trigonal Ga2InP3 in P3m1, No. 156 / HSE06@PBE / calculated direct gap E_g,dir 1.820 eV
hexagonal K5NaTe3 in P-62m, No. 189 / DFT-r2SCAN / CBM effective mass 0.28 m_e
chalcopyrite MgSiN2 in I-42d / DFT (LDA) / V/N 10.4 Å3/atom
ordered MoS1.5Se0.5, sheet, isotropic in-plane strain of +0.5% / DFT-HSE06 (remark: doubtful) / valence band maximum below the vacuum level 6.41 eV
NbSe2, sheet / WC / E_vac − E_F 5.65 eV
rhombohedral ordered Zn0.5Cd0.5CO3 in R-3, No. 148 / DFT-PBE / calculated direct gap E_g,dir 4.125 eV
trigonal ordered Ga0.5In0.5Sb in P3m1, No. 156, biaxially strained by +2% in the (0001) plane, cell otherwise fixed / DFT (LDA) (remark: doubtful) / ΔE vs. the undeformed cell 8.552 meV per atom
orthorhombic MgCuZn in Imma, No. 74, biaxially strained by +1.6% in the (001) plane, cell otherwise fixed / DFT-PBEsol / mean nearest-neighbour (NN) spacing 2.646 angstrom / shortest center-to-vertex distance in the Mg coordination polyhedron 2.905 angstrom / d_max from Mg to its first coordination shell 3.134 angstrom
cubic ordered Al0.25Ga0.75Sb in P-43m, No. 215, (110) biaxial strain, ε = -3.6% / DFT-PBE / V/N 28.7 Å3/atom
monoclinic ordered Ge0.375Si0.625 in Cm, No. 8, under uniaxial strain of -0.75% in the [100] direction / PET-OMat-S (machine-learned potential) / ΔE vs. the undeformed cell 0.538 meV per atom / σ (uniaxial, tension positive) -1.100 GPa
D022 NbAl3 / DFT-PBEsol / V/N 15.7 Å3/atom
monoclinic ordered Mg0.5Zn0.5TiO3 in Cm, No. 8 / DFT-PBE / ΔE_f -2.70 eV atom⁻¹
rhombohedral HfTaC2 in R-3m, No. 166 / DFT-r2SCAN (remark: doubtful: it includes the strain energy of another functional's geometry) / ΔE_f -1.00 eV atom⁻¹
tetragonal Ga4AsPN2 in P-42m, No. 111 / DFT-PBEsol / Voigt–Reuss–Hill shear modulus 58.79 GPa / polycrystalline Young's modulus (Hill) 150.0 GPa / elastic stiffness c11 171.6 GPa / elastic stiffness c12 80.41 GPa / elastic stiffness c13 84.25 GPa / elastic stiffness c33 160.8 GPa
NiCuAl in P3m1, +2.4% biaxial strain in the (10-10) plane / DFT-PBEsol / Fermi-level density of states 0.516 states/eV per atom / Fermi velocity averaged over the Fermi surface 5.124 10⁵ m/s / ΔE vs. the undeformed cell 10.04 meV per atom / avg. in-plane stress (+ = tension) 5.380 GPa
cubic Ba2TiPbO6 in Fm-3m, No. 225 / DFT-PBEsol (remark: doubtful: the cell's symmetry or starting geometry may have kept it from a lower structure) / lattice parameter along the a axis 8.232 angstrom
rock-salt AlSb in Fm-3m / DFT (LDA) / mean density of states in a window of roughly ±0.2 eV centred on E_F 0.551 states/eV per atom / Fermi velocity averaged over the Fermi surface 8.821 10⁵ m/s
tetragonal Fe2CoNi2 in I4mm, No. 107 / DFT (LDA) / total magnetic moment per atom 1.45 μ_B/atom
beta-MoGe2 in I4/mmm, -0.5% biaxial strain in the (001) plane / DFT-PBE / mean density of states in a window of roughly ±0.2 eV centred on E_F 0.276 states/eV per atom / Fermi velocity averaged over the Fermi surface 4.023 10⁵ m/s / ΔE vs. the undeformed cell 0.909 meV per atom / avg. in-plane stress (+ = tension) -1.822 GPa
M'-YTaO4 in P2/c, No. 13, (100) biaxial strain, ε = +1.5% / MACE-MPA-0 (machine-learned potential) / ΔE vs. the undeformed cell 3.808 meV per atom / avg. in-plane stress (+ = tension) 3.038 GPa
rock-salt PbTe in Fm-3m, +0.5% biaxial strain in the (001) plane / DFT-PBE / V/N 35.7 Å3/atom; vs measured: unstrained PbTe (Fm-3m): volume = 33.61 Å³/atom (298 K, diffraction)
monoclinic InCu7O4 in C2/m, No. 12, (001) biaxial strain, ε = -2% / revTPSS / calculated band gap 0.22 eV
hexagonal NaLi2Te3 in P-62m, No. 189 / WC (remark: doubtful: it includes the strain energy of another functional's geometry) / ΔE_f -0.69 eV atom⁻¹
hexagonal ordered W0.5Mo0.5SeTe in P-6m2, No. 187 / rev-vdW-DF2 / V/N 22.8 Å3/atom